zinc-blende Si0.5Ge0.5 / DFT (PBEsol) (remark: without LO-TO splitting) / highest phonon wavenumber at q = 0 (without LO–TO splitting) 406 cm^-1; vs experiment: Si0.5Ge0.5 (diamond-type random alloy, Fd-3m): highest zone-centre phonon = 490 cm⁻¹ (film, 300 K, Raman scattering)
orthorhombic SSe2Sn3 (Immm) / rev-vdW-DF2 (remark: without LO-TO splitting) / highest phonon wavenumber at q = 0 (without LO–TO splitting) 168 cm^-1
tetragonal ordered K0.5Na0.5H (P4/mmm) / DFT (LDA) (remark: without LO-TO splitting) / highest phonon wavenumber at q = 0 (without LO–TO splitting) 856 cm^-1
tetragonal CsNb2O7Tl (P4/mmm) / MACE-MPA-0 (machine-learned potential) (remark: without LO-TO splitting) / highest phonon wavenumber at q = 0 (without LO–TO splitting) 869 cm^-1
tetragonal GaMnY (P4/nmm) / PET-OMat-S (machine-learned potential) (remark: without LO-TO splitting) / highest phonon wavenumber at q = 0 (without LO–TO splitting) 218 cm^-1
orthorhombic CGe4Si3Sn2 (Imm2) / PET-OMAD-S (machine-learned potential) (remark: without LO-TO splitting) / highest phonon wavenumber at q = 0 (without LO–TO splitting) 500 cm^-1
InAlSb2 (P-4m2), +3% shear strain between [001] and [110] / DFT (LDA) (remark: without LO-TO splitting) / highest phonon wavenumber at q = 0 (without LO–TO splitting) 313 cm^-1
AlBSb2, ultrathin sheet / PBE+D3 (remark: without LO-TO splitting) / highest phonon wavenumber at q = 0 (without LO–TO splitting) 659 cm^-1
orthorhombic N6TiZr5 (Pmmm) / PET-OMat-S (machine-learned potential) (remark: without LO-TO splitting) / highest phonon wavenumber at q = 0 (without LO–TO splitting) 536 cm^-1
trigonal ordered Cd0.5Zn0.5Te (P3m1), +1.5% (0001) biaxial strain, out-of-plane dimension fixed / PBEsol+D3 (remark: without LO-TO splitting) / highest phonon wavenumber at q = 0 (without LO–TO splitting) 186 cm^-1
trigonal PbSSeZn (P3m1), +3% uniaxial deformation along [0001] / rev-vdW-DF2 (remark: without LO-TO splitting) / highest phonon wavenumber at q = 0 (without LO–TO splitting) 266 cm^-1
rhombohedral C4HfTa2W (R3m) / MACE-MPA-0 (machine-learned potential) (remark: without LO-TO splitting) / highest phonon wavenumber at q = 0 (without LO–TO splitting) 675 cm^-1